First-principles data

compound  space group  case  observed  method  remark  result
B2 iron monosilicide  -  -  -  r2SCAN+rVV10  -  density of states within about 0.4 eV of the Fermi level 0.475 states/eV per atom
orthorhombic copper indium sulfide (CuInS2)  Pna21, orthorhombic  -  CuInS2 (I-42d): formation enthalpy -222 kJ/mol (give or take 0.034, from 902 to 1,110 K, by Knudsen-cell mass spectrometry)  HSE06  -  formation energy -0.6 eV/atom
NbVB2  Pm  -  -  r2SCAN  -  density of states within about 0.4 eV of the Fermi level 0.285 states/eV per atom; energy of mixing from NbB and VB in the Cmcm structure 49.57 meV/atom
rhombohedral KIBr2  R-3m, rhombohedral  Te incorporated on the Br sublattice (Te_{Br}), 1 in 14  -  r2SCAN+rVV10  doubtful: it includes the strain energy of another functional's geometry  substitution energy 1.3 eV
hexagonal Sc6PdSi2(10-10) surface  P-62m, hexagonal  6.3 Å film  -  PBEsol  -  density of states within about 0.2 eV of the Fermi level 1.243 states/eV per atom
Y5Bi4Te  I4/m  -  -  PET-OMat-S (machine-learned potential)  -  volume 31 Å³/atom
monoclinic Ba4GeBr4(001) surface  C2/m, monoclinic  10.0 Å film  -  HISS+SOC  -  computed band gap 1.1 eV
tetragonal NiPd2Zn3  P4/mmm, tetragonal  -  -  PBEsol  -  volume 13 Å³/atom
monoclinic ordered Rb0.5K0.5GaH  Cm, monoclinic  -  -  LDA (VWN)  doubtful: it includes the strain energy of another functional's geometry  energy of mixing from KGaH and RbGaH in the R-3m structure 3.215 meV/atom
ZrNbSb  Pnma  -  -  mBEEF  -  density of states within about 0.4 eV of the Fermi level 0.468 states/eV per atom
θ-TaN  P-6m2  (11-20) surface, 7.3 Å film  -  optB88-vdW  -  density of states within about 0.2 eV of the Fermi level 0.542 states/eV per atom
monoclinic Al2Te5  C2/m, monoclinic  atomically thin sheet, 1 layer  -  HSE06+D3  -  computed band gap 1.9 eV